With DFT-HSE06, we obtain for Ga5SbP4 (space group Cm, No. 8) an E_form of -0.43 eV atom⁻¹.
With DFT-r2SCAN, we obtain for CaZn2AsP (space group P3m1, No. 156) an E_form of -0.82 eV atom⁻¹.
With DFT-r2SCAN, we obtain for Sr2ZnAlGe2 (space group P-6m2, No. 187) a volumetric mass density of 4.55 g/cc, an energy above the convex hull of competing phases of 10 meV/atom, an energy of cohesion of 3.32 eV atom⁻¹ and a total DOS at the Fermi energy of 0.31 per eV per atom.
With r2SCAN+rVV10, we obtain for Cs2Se3 (space group Cmc21) a volumetric mass density of 4.51 g/cc, an energy above the convex hull of competing phases of -35 meV/atom and an energy of cohesion of 2.95 eV atom⁻¹.
Calculations on rhombohedral LaAlO3 (space group R-3c) (temperature: 400, grain: 20) with DFT-r2SCAN yield a r2SCAN Boltzmann-transport lattice thermal conductivity κl along the best-conducting direction at 400 K of 8.66 W/(m K), an isotopically pure average lattice thermal conductivity at 400 K (r2SCAN, BTE) of 7.74 W/(m K), a proportion of heat-carrying phonon scattering due to four-phonon interactions in an r2SCAN BTE calculation at 400 K of 12 % and a phonon mean free path at which the normalized cumulative κL reaches 0.5 (BTE with r2SCAN, T = 400 K) of 2.8 nm.
Calculations on SnGeO3 (space group R-3, No. 148) with r2SCAN+rVV10 yield a cell volume per atom of 14.6 Å³ per atom.
With DFT-HSE06, we obtain for Hg3W7As2S12 (space group P-6, No. 174) a cell volume per atom of 28.1 Å³ per atom.
With DFT-r2SCAN, we obtain for TiNi2ZnAl4 (space group I4/mmm) a resistivity ρ at 300 K of 18.4 uOhm cm.
With DFT-r2SCAN, we obtain for LuCoC2 (space group P4/nmm, No. 129) a total magnetic moment per atom of 0.00 μ_B/atom.
Calculations on CaPt2Ga2 (space group I4/mmm, No. 139) (wavelength: 633, thickness: 10) with DFT-PBE yield a minimum plasma energy over polarizations of 4.60 eV, an optical reflectivity at a wavelength of 633 nm of 71 %, a plasmonic figure of merit −ε′/ε″ at 633 nm of 1.19, a CIE L* of 81, a red–green coordinate a* of 8 and a colour coordinate b* of 12.
Calculations on HgAl2S4 (space group I-4, No. 82) with a calculation of effective masses (r2SCAN on HSE06's structure, without spin-orbit coupling) yield a lowest hole effective mass in any crystal direction of 2.29 mₑ, a mh* along the heaviest direction of 2.37 mₑ, an energy separation to the next band at the valence band maximum of 0.34 eV, a minimum vertical separation between the two lowest conduction bands near the CBM (r2SCAN) of 1.45 eV, a minimum splitting between the top two valence bands near the VBM of 0.17 eV and a splitting between the spin-up and spin-down conduction band minima of 0.00 eV.
Calculations on SrPd2Al2 (space group I4/mmm, No. 139) with DFT-r2SCAN yield a volumetric mass density of 5.72 g/cc, an energy of cohesion of 4.16 eV atom⁻¹ and a total DOS at the Fermi energy of 0.515 per eV per atom.
With DFT-r2SCAN, we obtain for CaMgAg2 (space group Fm-3m, No. 225) a fraction of incident solar radiation absorbed by a flat surface of 13 %, a plasmonic figure of merit −ε′/ε″ at 350 nm of 0.14, an optical reflectivity at a wavelength of 350 nm of 27 %, a luminous transmittance in daylight (10 nm film) of 53 %, a reflectance difference between polarizations at 350 nm of 0 points and an intermediate-to-maximum principal plasma frequency ratio of 1.
With r2SCAN+rVV10, we obtain for Y2Zn3Si (space group P6/mmm, No. 191) an ωp (maximum over directions) of 5.34 eV and a range of the plasma energy ħω_p over all directions (highest minus lowest) of 1.66 eV.
Calculations on quaternary Heusler MnCoNiSn with DFT-r2SCAN yield an E_form of -0.22 eV atom⁻¹.
With DFT-r2SCAN, we obtain for Hf6FeSb2 (space group P-62m, No. 189) a vF (rms) of 2.93 10⁵ m/s.
With a fit to the RPA's screening (on r2SCAN's bands), we obtain for YGaGeO5 (space group Pbam, No. 55) an inverse screening length μ of 1.46 Å⁻¹.
With r2SCAN, from the optical spectrum, we obtain for SrPt2Sb2 (space group P4/nmm, No. 129) a Drude plasma frequency of 4.22 eV.
With r2SCAN+rVV10, we obtain for PdICl (space group P21/c, No. 14) a theoretical bandgap of 0.92 eV.
Measurements on CoSbS (Pmn21) find a density of 6.89 g/cm³ (costibite, calculated from cell, X-ray). With DFT-r2SCAN, we obtain for costibite CoSbS (space group Pmn21, No. 31) a volumetric mass density of 6.92 g/cc, an energy above the convex hull of competing phases of 10 meV/atom and an energy of cohesion of 3.77 eV atom⁻¹.
Calculations on cubic perovskite SrNbO3 (space group Pm-3m, No. 221) with DFT-r2SCAN yield a minimum plasma energy over polarizations of 4.81 eV, a fraction of incident solar radiation absorbed by a flat surface of 34 %, a plasmonic figure of merit −ε′/ε″ at 633 nm of 5.26, an optical reflectivity at a wavelength of 633 nm of 83 %, a luminous transmittance in daylight (10 nm film) of 97 % and a reflectance difference between polarizations at 633 nm of 0 points.
With DFT-r2SCAN, we obtain for TlCuO (space group I-4m2, No. 119) an electron effective mass for density of states calculations of 0.79 mₑ, a smallest principal value of the conduction-band effective mass tensor of 0.444 mₑ, an effective electron mass mn* in the direction of largest mass of 0.68 mₑ, a splitting between the lowest and next conduction bands at the conduction band minimum of 0.92 eV, a m*_DOS,h of 3.842 mₑ and a lowest hole effective mass in any crystal direction of 1.586 mₑ.
With DFT-HSE06, we obtain for Ga2SiF6 (space group P-3m1, No. 164) a theoretical min. direct gap of 5.69 eV and a theoretical band gap with SOC of 5.67 eV.
When Na2Al2O(BO3)2 (P-31c) is measured, the volume is 11.78 Å³/atom (diffraction). Calculations on Na2Al2O(BO3)2 (space group C2, No. 5) with DFT-r2SCAN yield a cell volume per atom of 11.8 Å³ per atom.
With DFT-PBEsol, we obtain for LuAl2Si2 (space group P-3m1) a resistivity ρ at 300 K of 12.0 uOhm cm.
Calculations on RbH2Br2Cl (space group Imm2) with r2SCAN+rVV10 yield a volumetric mass density of 2.96 g/cc, an energy above the convex hull of competing phases of 18 meV/atom and an energy of cohesion of 2.60 eV atom⁻¹.
With DFT-r2SCAN, we obtain for LiMgAgZn (space group F-43m) a volumetric mass density of 5.25 g/cc, an energy above the convex hull of competing phases of 27 meV/atom, an energy of cohesion of 2.09 eV atom⁻¹ and a total DOS at the Fermi energy of 0.29 per eV per atom.
With r2SCAN+rVV10, we obtain for LiCrSn2Se6 (space group P-31m, No. 162) a mh* along the heaviest direction of 5.38 mₑ, an energy separation to the next band at the valence band maximum of 0.17 eV, a minimum interband spacing to the next-higher band over near-edge electron states of 0.10 eV and a minimum splitting between the top two valence bands near the VBM of 0.06 eV.
Calculations on Na2SnI4 (space group Cmcm) with r2SCAN+rVV10 with independent particles and HSE06's gap, at long wavelengths yield a Δn(ω→0) in the IPA of 0.364 and an independent-particle refractive index in the long-wavelength limit of 2.30.
With linear response in r2SCAN, we obtain for La3PbN (space group Pm-3m, No. 221) a λep (r2SCAN) of 0.62.
With DFT-r2SCAN, we obtain for CsKHfO3 (space group Cc, No. 9) an E_form of -2.69 eV atom⁻¹.
With DFT-r2SCAN, we obtain for ZnP4 (space group P41212, No. 92) a larger of the average electron and hole effective masses of 1.49 mₑ.